ScBr2I (C2/m, #12), ε_biax = +1.2% in the (001) plane by HSE06+D3 => computed band gap 3.7 eV
Ni8N (Fm-3m, #225) by MACE-MPA-0 (machine-learned potential) => G_Hill 84.39 GPa, isotropic Young's modulus in the Voigt–Reuss–Hill (VRH) scheme 224.7 GPa, C11 301.9 GPa, C12 181.8 GPa, C44 106.0 GPa, Poisson's ratio (Hill) 0.331
SnPtS2Te2 (Imm2, #44), ε_[010] = +2%, uniaxial by GGA-PBEsol => average DOS within approximately ±0.4 eV of the Fermi level 0.301 states/eV per atom, strain-induced change in total energy 1.164 meV per atom, stress along the uniaxial loading direction (positive for tension) 0.751 GPa
LaGaSn (P6/mmm, #191) by AM05 => average DOS within approximately ±0.2 eV of the Fermi level 0.368 states/eV per atom
Na2MgBr2Cl2 (I4/mmm, #139) by r²SCAN => average volume per atom 26 Å3/atom
Zr6FeIn5 (Immm) by GGA-PBEsol => average DOS within approximately ±0.4 eV of the Fermi level 0.821 states/eV per atom, spin polarisation in the vicinity of the Fermi level 5.36 %, G_Hill 46.15 GPa, isotropic Young's modulus in the Voigt–Reuss–Hill (VRH) scheme 120.8 GPa, highest spin magnetic moment among all atomic sites 1.948 μB, Poisson's ratio (Hill) 0.309
ordered HgSe0.75Te0.25 (R3m, #160) by Stillinger-Weber (force field) => average volume per atom 29 Å3/atom
C6H22Br4N2Sn (P-1, #2), under 1 GPa by r²SCAN+D3(BJ) => distance from N to its farthest first-shell neighbor 1.035 angstrom, relative volume change -6.345 %
Pt5Ni (P4/mmm, #123), non-spin-polarized by GGA-PBEsol => length of lattice vector a 2.747 angstrom, c 11.33 angstrom, D_calc 20.09 g/cm^3, average nearest-neighbor distance 2.661 angstrom
Fe3PbTe2 (P63/mmc) by rVV10 => incompressibility 45 GPa
Li2CaAsP (Fmm2, #42), Fmm2-ordered by PET-OMat-S (machine-learned potential) => ΔHf -0.8 eV per atom
WCo2Pt (I4/mmm, #139), under 5 GPa by LAK => total magnetic moment per atom 0.0 μB per atom
B2 CoGa by GGA-PBEsol => average volume per atom 11 Å3/atom; vs experiment: volume 11.92 Å³/atom (diffraction)
ordered MoS0.5Se1.5 (P3m1, #156), ε_biax = +3% in the (0001) plane by DFT-LDA => computed Eg (direct) 0.860 eV
Ba3Sr5Mg (Imm2, #44), ε_biax = +1.5% in the (010) plane by r²SCAN => length of lattice vector a 5.134 angstrom, b-axis length 13.60 angstrom, c 14.07 angstrom, D_calc 2.955 g/cm^3, average nearest-neighbor distance 4.029 angstrom, minimum first-shell coordination distance d_min of Mg 3.945 angstrom
Ti3Ag3Au (Cmmm, #65), ε_biax = -1.6% in the (010) plane by r²SCAN => average DOS within approximately ±0.4 eV of the Fermi level 0.511 states/eV per atom, spin polarisation in the vicinity of the Fermi level 9.34 %, highest spin magnetic moment among all atomic sites 0.824 μB, average in-plane normal stress (+ tensile, − compressive) -2.187 GPa
Sr2CaCoS6 (P21/c, #14), constrained to the Sr2CaIrS6 lattice by PET-OMat-S (machine-learned potential) => G_Hill 19.26 GPa, isotropic Young's modulus in the Voigt–Reuss–Hill (VRH) scheme 50.45 GPa, Poisson's ratio (Hill) 0.310, longitudinal sound velocity vl (polycrystalline) 4.554 km s⁻¹, transverse sound velocity vt of the polycrystalline aggregate 2.392 km s⁻¹, Debye temperature ΘD from the average sound velocity 280.0 K
tetragonal perovskite BaTiO3, ε_[110] = -1.2%, uniaxial by CHGNet 0.3.0 (machine-learned potential) => average volume per atom 13 Å3/atom; vs experiment: unstrained BaTiO3 (P4mm): volume 12.85 Å³/atom (diffraction)
Sc2BiSbO6 (R3) by HSE => computed Eg (direct) 4.479 eV
Pb4SSeTe2 (Pmm2) by r²SCAN => configurational energy (Pmmm ordering taken as zero) -32.46 meV per atom
NaNCO (Cmcm, #63) by rVV10 => G_Hill 13.22 GPa, isotropic Young's modulus in the Voigt–Reuss–Hill (VRH) scheme 34.80 GPa, Poisson's ratio (Hill) 0.317, longitudinal sound velocity vl (polycrystalline) 5.077 km s⁻¹, transverse sound velocity vt of the polycrystalline aggregate 2.631 km s⁻¹
pyrochlore La2Sn2O7, under +0.75% shear between [001] and [110] by HSE => average nearest-neighbor distance 2.140 angstrom, minimum first-shell coordination distance d_min of La 2.314 angstrom, distance from La to its farthest first-shell neighbor 2.633 angstrom
ordered Cd0.4Hg0.2Zn0.4Te (I-4m2, #119) by GW (G0W0 from r²SCAN) => computed Eg (direct) 1.562 eV
PbZn2O3 (Immm, #71) by HSE => ΔHf -1.2 eV per atom
SrAuAs (P-6m2, #187), ε_biax = +2.4% in the (0001) plane by r²SCAN (remark: doubtful) => strain-induced change in total energy 15.95 meV per atom
C5H8Cl8Ta2O5 (P21/c, #14) by DD-r²SCANH => computed Eg (direct) 5.598 eV
antiperovskite La3InN, ε_biax = +1.5% in the (001) plane by r²SCAN (remark: without LO-TO splitting) => highest phonon wavenumber at q = 0 (without LO–TO splitting) 306 cm⁻¹
In5Ga3As8 (C2/m) by HSE12s => average volume per atom 21 Å3/atom
Co2Fe2PtNi3 (I4mm, #107) by GGA-PBEsol => minimum optical phonon frequency ω_min at the Γ point (imaginary modes negative) 119.5 cm⁻¹
Co2PtCu (P4mm, #99), constrained to the Co2NiCu lattice by GGA-PBEsol (remark: doubtful) => E_MAE (easy axis > 0) -0.015 meV per atom, magnetocrystalline anisotropy constant K (K > 0 for an easy axis) -0.220 MJ/m³
FeCo9Pd2 (P3m1, #156) by EAM (force field) => average volume per atom 12 Å3/atom
NiAs-type BaO (P63/mmc), at 16 GPa by r²SCAN (remark: doubtful: two programs disagree under PBEsol) => hole eff. mass (directional harmonic avg.) 1.029 m_e